Calculated properties

formula	symmetry	case	method	remark	E_f [eV atom⁻¹]	measured
B2AlN3	R3	-	r2SCAN meta-GGA	-	-1.11	-
YAlO3	R-3c	-	r2SCAN meta-GGA	doubtful: it includes the strain energy of another functional's geometry	-3.67	YAlO3 (perovskite, Pnma): formation enthalpy -1813.4 kJ/mol (298 K)
SnTiSr2O6	P4/mmm	-	WC	doubtful: it includes the strain energy of another functional's geometry	-2.84	-
WSe2	-	sheet	DFT (PBEsol)	-	-0.58	-
La2CrO6	I-42m	-	r2SCAN meta-GGA	doubtful: it includes the strain energy of another functional's geometry	-3.01	-
PbSiBi2	P3m1	-	DFT (PBE)	doubtful: it includes the strain energy of another functional's geometry	0.35	-
Zr2Ag	Cmcm	-	DFT (PBE)	-	0.01	-
GaS	I4/mcm	-	DFT (PBE)	-	-0.52	GaS (P63/mmc): formation enthalpy -46.4 kcal/mol, or -1.01 eV/atom (298 K, combustion calorimetry)
Ru4WTaTi2	P4/mmm	-	rev-vdW-DF2	doubtful: it includes the strain energy of another functional's geometry	-0.35	-
Mg3O2Se	P-3m1	-	SevenNet-0 (machine-learned potential)	-	-1.94	-
FeCu3	Fm-3m	-	AM05	-	0.18	-
NbTa2Ti3C6	P3m1	-	DFT (PBE)	doubtful: it includes the strain energy of another functional's geometry	-0.79	-
AlSb	F-43m	-	PBE+D3	-	-0.16	formation enthalpy -50.4 kJ/mol
TaSn2ScO6	Pmm2	-	MACE-MPA-0 (machine-learned potential)	-	-2.46	-
Al3Ni2	R-3m	-	DFT (PBE)	-	-0.13	Al3Ni2 (δ, P-3m1): formation enthalpy -282.6 kJ/mol
NaInSe	P4/mmm	-	optB86b-vdW	doubtful: it includes the strain energy of another functional's geometry	-0.45	-